{"compound": "rhombohedral MgZrSb2", "space_group": "R-3m", "system": "(10-17) slab", "method": "r²SCAN+rVV10", "surface energy [J/m²]": 0.7}
{"compound": "GdBi17As6Te17S", "space_group": "P1", "method": "r²SCAN+rVV10", "shear modulus [GPa]": 18, "Young's modulus [GPa]": 45}
{"compound": "monoclinic Ba32Y15AgO48F16", "space_group": "Cm", "method": "hybrid DFT (HSE06)", "calculated band gap with spin-orbit coupling [eV]": 2.54}
{"compound": "Na3Mg2NbO6", "space_group": "P6322", "method": "DFT (r2SCAN)", "density [g/cm³]": 3.88, "energy above competing phases [meV/atom]": 34, "cohesive energy [eV/atom]": 5.10}
{"compound": "tetragonal NaLi5O3", "space_group": "P4/nmm", "method": "DFT (r2SCAN)", "shear modulus [GPa]": 67, "Young's modulus [GPa]": 157}
{"compound": "tetragonal MgCr2Pt8Cu", "space_group": "P4/mmm", "method": "DFT (r2SCAN)", "volume [Å³ per atom]": 15}
{"compound": "sulvanite-type Cu3TaSe4", "method": "DD-r²SCANH with spin-orbit coupling", "calculated band gap [eV]": 2.7, "experimental value": "band gap 2.36 eV (powder, optical measurement)"}
{"compound": "monoclinic Al3BN4", "space_group": "Pc", "method": "DFT (r2SCAN)", "volume [Å³ per atom]": 10}